Ge3 Si2 Sn1 (space group P3m1)
functional: revPBE
remark: doubtful: it includes the strain energy of another functional's geometry
formation enthalpy: 0.11 eV atom⁻¹

vanadium disilicide (space group Fddd)
functional: PET-OMAD-S (machine-learned potential)
atomic volume: 12.5 Å^3/atom
measured: VSi2 (P6422): volume = 12.82 Å³/atom (diffraction)

In2GaAlN4 (space group P3m1), (11-20) surface, 8.4 Å film
functional: PET-OMat-S (machine-learned potential)
γ_surf: 1.27 J/m²

Ti3MoSi2C6 (space group C2), (100) surface, 9.7 Å film
functional: PBEsol
electronic density of states near the Fermi level (within about 0.2 eV): 0.278 states/eV per atom

S2 Se2 Ta1 W1 (space group P3m1), antimony substitutional on selenium (next to 3 W), sublattice concentration 1/8
functional: LDA
remark: doubtful: it includes the strain energy of another functional's geometry
substitution energy E_sub: 2.23 eV

titanium nitride, (110)-cut slab, thickness ≈ 8 Å, Ta substituted for the outermost Ti
functional: PBE
average nearest-neighbor distance: 2.113 Å
vertical distance between the top and bottom atoms: 6.169 Å
first-neighbor distance from a substitutional site to the film's host atoms: 2.103 Å

InGaAlP3 (space group P3m1), neutral Ga-on-Al antisite, 24-atom cell
functional: r²SCAN+rVV10
computed widest gap in the density of states around EF: 1.350 eV
computed HOMO-LUMO gap: 1.350 eV

ordered Zr0.5Ti0.5Si (space group P2_1/m)
functional: PET-OMAD-S (machine-learned potential)
atomic volume: 16.0 Å^3/atom

Ge3Si2 (space group Cm)
functional: GFN1-xTB (tight binding)
atomic volume: 23.4 Å^3/atom

GaAl3As4 (space group C2/m), Se substituting for As (next to 3 Al and 3 Ga), under -1.2% of biaxial strain in the (11-20) plane, 25% Se
functional: PBEsol+D3(BJ)
remark: doubtful
electronic density of states near the Fermi level (within about 0.4 eV): 0.182 states/eV per atom

ordered MoS0.25Se0.75Te (space group Pm), neutral vacancy on the selenium sublattice (site 3 of 3), 24-atom supercell, referenced to the pure elements
functional: rev-vdW-DF2
formation enthalpy: 3.26 eV

CdZnSb3I (space group Cc)
functional: LDA
conduction-band effective mass: 0.22 m0

ordered Si0.5Ge0.5 (space group P1), neutral germanium self-interstitial, 32-atom simulation cell
functional: PBEsol
computed widest gap in the density of states around EF: 0.213 eV
computed HOMO-LUMO gap: 0.000 eV
measured: Si0.5Ge0.5 (alloy, amorphous): optical gap = 1.45 eV (film, hydrogenated a-Si,Ge:H, about 50 at.% Ge, glow discharge, Tauc plot)

wurtzite ZnTe (space group P63mc), (10-10) surface, 3.7 Å film
functional: PBE0@PBE
computed minimum vertical band gap: 3.786 eV
measured: ZnTe (P63mc): band gap = 2.3 eV (nanostructure, micro-photoluminescence of single nanowires at room temperature)

ordered Zr0.5Ti0.5N (space group P4/mmm), neutral vacancy on the zirconium sublattice, 32-atom simulation cell
functional: LDA
electronic density of states near the Fermi level (within about 0.4 eV): 0.387 states/eV per atom

H2 Li1 N1 (space group Fddd)
functional: revPBE+D3(BJ)
formation enthalpy: -0.55 eV atom⁻¹
measured: H2 Li1 N1 (I-4): formation enthalpy = -179.5 kJ/mol (powder, 298.15 K, National Bureau of Standards selected thermochemical value)